DFT results

At the MACE-MPA-0 (machine-learned potential) level, C5Si9 (R3m) shows an arithmetic mean of the Voigt and Reuss shear moduli of 68.46 GPa, a VRH-averaged elastic modulus E of 177.5 GPa, an elastic modulus C11 of 241.6 GPa, an elastic modulus C12 of 70.72 GPa, an elastic modulus C13 of 108.7 GPa and an elastic modulus C33 of 253.3 GPa.
According to MACE-MPA-0 (machine-learned potential), TiTa2NbN4 (P2/m) has an arithmetic mean of the Voigt and Reuss shear moduli of 84.95 GPa, a VRH-averaged elastic modulus E of 232.8 GPa, a ν (Hill average) of 0.370, a longitudinal sound velocity v_l (polycrystalline) of 6.122 km s⁻¹, an aggregate shear-wave velocity V_S of 2.781 km s⁻¹ and an elastic Debye temperature θ_D of 425.5 K.
At the MACE-MPA-0 (machine-learned potential) level, D03 Cu3Al (Fm-3m) shows an arithmetic mean of the Voigt and Reuss shear moduli of 37.94 GPa, a VRH-averaged elastic modulus E of 103.9 GPa, an elastic modulus C11 of 137.4 GPa, an elastic modulus C12 of 130.5 GPa, an elastic modulus C44 of 110.3 GPa and a ν (Hill average) of 0.370. Experiment gives Cu3Al (bcc, Im-3m) a Young's modulus of 81.4 GPa (polycrystal, 873 K).
According to GGA-PBE, cesium lithium tungstate (F-43m) has an arithmetic mean of the Voigt and Reuss shear moduli of 12.28 GPa, a VRH-averaged elastic modulus E of 32.67 GPa, an elastic modulus C11 of 40.80 GPa, an elastic modulus C12 of 27.65 GPa and an elastic modulus C44 of 18.64 GPa.
At the PET-OMat-S (machine-learned potential) level, Cs3RbCl4 (Cmmm) shows an arithmetic mean of the Voigt and Reuss shear moduli of 7.36 GPa and a VRH-averaged elastic modulus E of 18.96 GPa.
According to GGA-PBEsol, TiVO4 (I-4m2) (started as Pmn21) has an arithmetic mean of the Voigt and Reuss shear moduli of 46.25 GPa, a VRH-averaged elastic modulus E of 127.9 GPa, a maximum phonon frequency at Γ (simulation cell) of 617.0 cm⁻¹, a maximum local spin moment of 0.730 μB, a ΔE relative to P-421m of 14.12 meV atom⁻¹ and a ν (Hill average) of 0.383.
At the SevenNet-l3i5 (machine-learned potential) level, Mg2Hg3O5 (Imm2) shows an arithmetic mean of the Voigt and Reuss shear moduli of 19.91 GPa, a VRH-averaged elastic modulus E of 55.67 GPa, a ν (Hill average) of 0.398, a longitudinal sound velocity v_l (polycrystalline) of 3.927 km s⁻¹, an aggregate shear-wave velocity V_S of 1.615 km s⁻¹ and an elastic Debye temperature θ_D of 216.4 K.
According to PW91, zinc-blende indium antimonide (F-43m) has an arithmetic mean of the Voigt and Reuss shear moduli of 19.95 GPa, a VRH-averaged elastic modulus E of 51.00 GPa, an elastic modulus C11 of 56.00 GPa, an elastic modulus C12 of 29.38 GPa, an elastic modulus C44 of 26.17 GPa and a ν (Hill average) of 0.278. In the lab, InSb (F-43m) shows a shear modulus of 22.1 GPa (isotropic average of measured elastic constants), a Young's modulus of 61.9 GPa (zincblende, isotropic polycrystal average), a C11 of 69.2 GPa, a C12 of 35.8 GPa (zincblende), a C44 of 30.2 GPa (single crystal, 300 K) and a Poisson's ratio of 0.298 (isotropic average of measured elastic constants).
At the MACE-MPA-0 (machine-learned potential) level, MgCdZnO3 (P3m1) shows an arithmetic mean of the Voigt and Reuss shear moduli of 32.48 GPa, a VRH-averaged elastic modulus E of 87.83 GPa, an elastic modulus C11 of 150.8 GPa, an elastic modulus C12 of 69.61 GPa, an elastic modulus C13 of 66.42 GPa and an elastic modulus C33 of 188.3 GPa.
According to PET-OMAD-S (machine-learned potential), Sc7GaN8 (P-6m2) has an arithmetic mean of the Voigt and Reuss shear moduli of 74.46 GPa, a VRH-averaged elastic modulus E of 194.2 GPa, a ν (Hill average) of 0.304, a longitudinal sound velocity v_l (polycrystalline) of 8.135 km s⁻¹, an aggregate shear-wave velocity V_S of 4.316 km s⁻¹ and an elastic Debye temperature θ_D of 612.5 K.
According to EAM (force field), Fe2CoPt (P-6m2) has an arithmetic mean of the Voigt and Reuss shear moduli of 39.21 GPa, a VRH-averaged elastic modulus E of 109.6 GPa, an elastic modulus C11 of 224.1 GPa, an elastic modulus C12 of 184.1 GPa, an elastic modulus C13 of 122.1 GPa and an elastic modulus C33 of 307.0 GPa.
According to MACE-MPA-0 (machine-learned potential), InGa2AlO6 (R3) has an arithmetic mean of the Voigt and Reuss shear moduli of 84.95 GPa, a VRH-averaged elastic modulus E of 220.8 GPa, an elastic modulus C11 of 334.9 GPa, an elastic modulus C12 of 148.6 GPa, an elastic modulus C13 of 103.8 GPa and an elastic modulus C33 of 284.7 GPa.
At the r²SCAN level, cubic CsMnF3 (Pm-3m) (remark: not the ground state) shows an arithmetic mean of the Voigt and Reuss shear moduli of 34.43 GPa, a VRH-averaged elastic modulus E of 89.07 GPa, an elastic modulus C11 of 114.9 GPa, an elastic modulus C12 of 50.48 GPa, an elastic modulus C44 of 35.98 GPa and a maximum local spin moment of 4.632 μB. Experiment gives it an ordered moment of 4.77 μB (for Mn, 10 K, neutron powder diffraction).
At the GGA-PBE level, rutile titanium dioxide (P42/mnm) shows an arithmetic mean of the Voigt and Reuss shear moduli of 109.1 GPa, a VRH-averaged elastic modulus E of 278.4 GPa, an elastic modulus C11 of 258.2 GPa, an elastic modulus C12 of 169.4 GPa and an elastic modulus C13 of 147.1 GPa. Experimentally, TiO2 (P42/mnm) has a shear modulus of 113.6 GPa (rutile, 298 K), a Young's modulus of 283 GPa (rutile, ceramic), a C11 of 273 GPa (rutile, single crystal, 293 K), a C12 of 173.3 GPa (rutile, single crystal) and a C13 of 149 GPa (rutile, single crystal, 293 K).
At the PET-OMat-S (machine-learned potential) level, Nb2MoVO8 (Cmm2) (remark: not the ground state; doubtful: it relaxed to a cell whose proportions differ from the given one's by over 8%) shows an arithmetic mean of the Voigt and Reuss shear moduli of 74.01 GPa and a VRH-averaged elastic modulus E of 197.1 GPa.
According to EAM (force field), bcc cobalt (remark: doubtful: the cell is unstable against strain in DFT) has an arithmetic mean of the Voigt and Reuss shear moduli of 55.39 GPa, a VRH-averaged elastic modulus E of 152.3 GPa, an elastic modulus C11 of 217.4 GPa, an elastic modulus C12 of 195.8 GPa and an elastic modulus C44 of 137.1 GPa. Experiment gives Co (hcp, P63/mmc) a shear modulus of 75.8 GPa and a Young's modulus of 209 GPa (polycrystal, 293 K, annealed).